HSEsol run on GeSi3C6 in Cm, at 15 GPa finished: density of states within about 0.2 eV of the Fermi energy = 0.105 states/eV per atom
HISS+SOC run on Cr₅Mo₃ in P4/mmm, tetragonal (remark: doubtful) finished: density of states within about 0.2 eV of the Fermi energy = 0.364 states/eV per atom
DFT (LDA) run on TiPtIn in P63/mmc finished: density of states within about 0.2 eV of the Fermi energy = 0.663 states/eV per atom
DFT-PBEsol run on Hf₂SrKO₆ in P4/mmm, tetragonal finished: density of states within about 0.2 eV of the Fermi energy = 0.605 states/eV per atom
hybrid DFT (HSE06) run on AgPtCa₆ in Amm2, orthorhombic finished: density of states within about 0.2 eV of the Fermi energy = 0.603 states/eV per atom, arithmetic mean of the Voigt and Reuss shear moduli = 9.95 GPa, Hill-averaged Young's modulus = 26.24 GPa, ν_H = 0.319, aggregate compressional wave velocity V_P = 3.324 km s⁻¹, polycrystalline transverse sound velocity = 1.716 km s⁻¹
rev-vdW-DF2 run on nickel monosilicide in Immm, orthorhombic finished: density of states within about 0.2 eV of the Fermi energy = 0.532 states/eV per atom, Fermi-surface average of v_F = 4.366 10⁵ m/s
DFT (r2SCAN) run on VW₃ in Fm3̄m, cubic finished: density of states within about 0.2 eV of the Fermi energy = 0.393 states/eV per atom, Fermi-surface average of v_F = 7.507 10⁵ m/s, polarization-averaged intraband plasma energy = 6.883 eV, ρ_0λ averaged over transport directions = 9.274 10⁻¹⁶ Ω m²
HSE12s run on SnMgTe₂ in R3̄m, rhombohedral, at a pressure of 0.5 GPa finished: density of states within about 0.2 eV of the Fermi energy = 0.014 states/eV per atom
optB88-vdW run on Ir₃V in Pm3̄m, cubic, under uniaxial strain of -1.5% in the [001] direction finished: density of states within about 0.2 eV of the Fermi energy = 0.572 states/eV per atom, Fermi-surface average of v_F = 4.727 10⁵ m/s, energy difference ΔE with respect to the unstrained lattice = 4.053 meV per atom, σ (uniaxial, tension positive) = -6.211 GPa
DFT-PBEsol run on CuMo in Amm2, orthorhombic finished: density of states within about 0.2 eV of the Fermi energy = 0.628 states/eV per atom
DFT-PBEsol run on hexagonal MnCoGe in P63/mmc finished: density of states within about 0.2 eV of the Fermi energy = 0.756 states/eV per atom, near-E_F spin polarization = -7.29 %, maximum local spin moment = 2.456 μ_B [experiment: ordered moment 2.4 μB (hexagonal Ni2In-type, for Mn, NMR)]
DFT (LDA) run on Cd₃Pt in P4/mmm, tetragonal, in the unit cell of PtAu₃ finished: density of states within about 0.2 eV of the Fermi energy = 0.306 states/eV per atom
hybrid DFT (HSE06) run on Sn₂InAg in P4/mmm, tetragonal finished: density of states within about 0.2 eV of the Fermi energy = 0.324 states/eV per atom, Fermi-surface average of v_F = 10.46 10⁵ m/s, arithmetic mean of the Voigt and Reuss shear moduli = 11.04 GPa, Hill-averaged Young's modulus = 30.82 GPa, c11 = 67.70 GPa, c12 = 41.90 GPa
r2SCAN+SOC run on TiYC in P4/nmm, tetragonal, in the unit cell of YTiO finished: density of states within about 0.2 eV of the Fermi energy = 0.729 states/eV per atom
DFT (r2SCAN) run on YBa in Pmmn, orthorhombic finished: density of states within about 0.2 eV of the Fermi energy = 1.714 states/eV per atom, Fermi-surface average of v_F = 2.151 10⁵ m/s, polarization-averaged intraband plasma energy = 2.509 eV, ρ_0λ averaged over transport directions = 23.37 10⁻¹⁶ Ω m²
HSE12 run on Cu₄RuTi in F4̄3m, cubic, in the unit cell of TiAgCu₄ finished: density of states within about 0.2 eV of the Fermi energy = 0.591 states/eV per atom
SOGGA run on VTiN in P3m1, trigonal finished: density of states within about 0.2 eV of the Fermi energy = 0.415 states/eV per atom, Fermi-surface average of v_F = 2.175 10⁵ m/s, polarization-averaged intraband plasma energy = 2.130 eV, intraband plasma energy for polarisation parallel to the basal plane = 2.022 eV, c-axis Drude plasma frequency = 2.331 eV, ρ_0λ averaged over transport directions = 26.94 10⁻¹⁶ Ω m²
DFT (r2SCAN) run on GaSc₄C₂Sb in P6̄m2, hexagonal, in the unit cell of Sc₄SnC₂Sb finished: density of states within about 0.2 eV of the Fermi energy = 0.274 states/eV per atom
PBEsol+SOC run on HfZrAu2 in Pmmm finished: density of states within about 0.2 eV of the Fermi energy = 1.009 states/eV per atom, Fermi-surface average of v_F = 4.643 10⁵ m/s
hybrid DFT (HSE06) run on Fe₃Cd₂Si in R3̄m, rhombohedral finished: density of states within about 0.2 eV of the Fermi energy = 0.263 states/eV per atom, near-E_F spin polarization = -48.25 %, maximum local spin moment = 2.999 μ_B
TPSS run on MoTa₇ in Cmmm, orthorhombic finished: density of states within about 0.2 eV of the Fermi energy = 1.183 states/eV per atom
DFT-PBEsol run on vanadium monoselenide in P6₃/mmc, hexagonal, under uniaxial strain of +1% in the [0001] direction (remark: not the ground state) finished: density of states within about 0.2 eV of the Fermi energy = 1.010 states/eV per atom, Fermi-surface average of v_F = 2.252 10⁵ m/s, near-E_F spin polarization = 44.94 %, maximum local spin moment = 1.816 μ_B, energy difference ΔE with respect to the unstrained lattice = 0.461 meV per atom, σ (uniaxial, tension positive) = 0.676 GPa
hybrid DFT (HSE06) run on Nb3TiCN2 in Immm finished: density of states within about 0.2 eV of the Fermi energy = 0.379 states/eV per atom
DFT (r2SCAN) run on PtCoBaP₂ in I4̄m2, tetragonal, in the unit cell of BaCoNiP₂ finished: density of states within about 0.2 eV of the Fermi energy = 0.574 states/eV per atom, near-E_F spin polarization = 11.95 %, maximum local spin moment = 1.029 μ_B